Computed values

[PBEsol] trigonal InGaPSb (#156): V/N = 27 Å³ per atom
[HSE06] cubic La2Zr2O7 (#227), under biaxial strain of -1% in the (001) plane: V/N = 14 Å³ per atom [experiment: unstrained La2Zr2O7 (Fd-3m): volume 14.35 Å³/atom (diffraction)]
[LDA] NpIr2 (R-3m): V/N = 17 Å³ per atom [experiment: NpIr2 (Fd-3m): volume 17.64 Å³/atom (diffraction)]
[r2SCAN+SOC] orthorhombic Hf2NbSn (#63): electronic DOS in a window of about ±0.2 eV centered on the Fermi energy = 0.736 states/eV per atom
[DD-r2SCANH] C5FeO5 (C2/c), at 4.5 GPa: calculated electronic band gap = 6.2 eV
[r2SCAN] cubic TiMnCoGa (#216), under biaxial strain of -0.8% in the (001) plane (remark: doubtful): total magnetic moment per atom = 1.1 μB/atom
[PET-OMat-S (machine-learned potential)] full-Heusler TiFe2Ge (#225): Voigt–Reuss–Hill shear modulus = 126.0 GPa, Young's modulus (Voigt–Reuss–Hill average) = 314.1 GPa, stiffness matrix element C11 = 377.5 GPa, stiffness matrix element C12 = 120.5 GPa, stiffness matrix element C44 = 124.4 GPa, polycrystalline Poisson's ratio ν (Hill average) = 0.246
[HSE06] tetragonal FePt2Ni (#123): total magnetic moment per atom = 1.4 μB/atom
[PBEsol] tetragonal NaAgZnSnS4 (#82), under biaxial strain of +1% in the (100) plane: ΔE vs. the undeformed cell = 0.579 meV atom⁻¹, mean in-plane normal stress in the tension-positive convention = 0.428 GPa
[r2SCAN+rVV10] tetragonal Fe3Mn2 (#139): electronic DOS in a window of about ±0.2 eV centered on the Fermi energy = 0.983 states/eV per atom, electron spin polarization in an energy window around E_F = 48.91 %, max. atomic spin moment m_s = 2.500 μB
[WC] In2GaAlN4 (Amm2), +0.5% uniaxial strain along [100]: calculated minimum direct band gap = 0.628 eV
[SevenNet-l3i5 (machine-learned potential)] trigonal LaGeNbO6 (#163): E_form = -2.6 eV per atom
[PBEsol] NaSr3Pd (I4mm): bulk modulus B = 15 GPa
[SevenNet-l3i5 (machine-learned potential)] Ta3Co4Ge4 (Immm): Voigt–Reuss–Hill shear modulus = 54.59 GPa, Young's modulus (Voigt–Reuss–Hill average) = 150.5 GPa, polycrystalline Poisson's ratio ν (Hill average) = 0.378, longitudinal wave speed c_L in a polycrystal = 4.926 km/s, polycrystalline transverse sound velocity = 2.179 km/s, Debye temperature Θ_D from the average sound velocity = 303.5 K
[PBEsol] HfZrPt2Pd4 (P4/mmm) (remark: doubtful: the average over energy may be far from the value at the Fermi level itself, and can even change the other way): electronic DOS in a window of about ±0.2 eV centered on the Fermi energy = 0.245 states/eV per atom
[MACE-MPA-0 (machine-learned potential)] HfSeCl2 (R3m) (remark: doubtful: the cell is unstable against strain in DFT): stiffness matrix element C11 = -282.9 GPa, stiffness matrix element C12 = -243.7 GPa, stiffness matrix element C13 = -172.6 GPa, stiffness matrix element C33 = 25.46 GPa, stiffness matrix element C44 = 22.84 GPa
[r2SCAN] orthorhombic Mo4Cu3 (#69), +1.2% strain applied along the [001] axis: a = 3.349 Å, unit cell dimension b = 3.919 Å, lattice constant c = 29.80 Å, volumetric mass density = 9.754 g/cc, mean nearest-neighbour (NN) spacing = 2.578 Å, shortest Mo–X distance (X in the first shell) = 2.578 Å
[PBEsol] orthorhombic Ag2Al (#62): V/N = 16 Å³ per atom
[LAK] cubic Cs2AgRhF6 (#225): hole effective mass (harmonic mean over directions) = 5.691 mₑ
[PET-OMAD-S (machine-learned potential)] tetragonal Ti2RuSi2 (#127), -1.6% strain applied along the [100] axis: ΔE vs. the undeformed cell = 1.683 meV atom⁻¹, applied uniaxial stress (σ > 0 for tension) = -2.372 GPa
[HSE06] cubic SnHg3S4 (#215), under biaxial strain of -1% in the (001) plane (remark: doubtful): m_e* = 0.31 mₑ
[HSE06] TiMo3Si2C6 (P3m1) (remark: doubtful: the average over energy may be far from the value at the Fermi level itself, and can even change the other way): electronic DOS in a window of about ±0.4 eV centered on the Fermi energy = 0.297 states/eV per atom
[r2SCAN] tetragonal Ba2MgN2 (#139): V/N = 24 Å³ per atom
[PET-MAD-S 1.6 (machine-learned potential)] rhombohedral HgInAsS (#160): E_form = -0.3 eV per atom
[SevenNet-l3i5 (machine-learned potential)] kesterite Ag2ZnSiS4: V/N = 21 Å³ per atom
[AM05] tetragonal LaScAl2O6 (#123): hole effective mass (harmonic mean over directions) = 0.763 mₑ
[WC] vacancy-ordered double perovskite Cs2SnCl6: m_e* = 0.50 mₑ
[r2SCAN] monoclinic V2MoTe6 (#12), -0.75% strain applied along the [100] axis (remark: doubtful): electronic DOS in a window of about ±0.2 eV centered on the Fermi energy = 0.348 states/eV per atom
[PBEsol] orthorhombic TaNb2VN4 (#25), at a pressure of 9 GPa: V/N = 10 Å³ per atom
[MACE-MPA-0 (machine-learned potential)] tetragonal SrPd2GaAl (#119): bulk modulus B = 64 GPa
[GW (G0W0 from r2SCAN)] orthorhombic GaAlPAs (#25): calculated electronic band gap = 2.0 eV
[LDA] orthorhombic PtPdHgIn (#47): electronic DOS in a window of about ±0.2 eV centered on the Fermi energy = 0.449 states/eV per atom, mean Fermi speed = 6.578 10⁵ m/s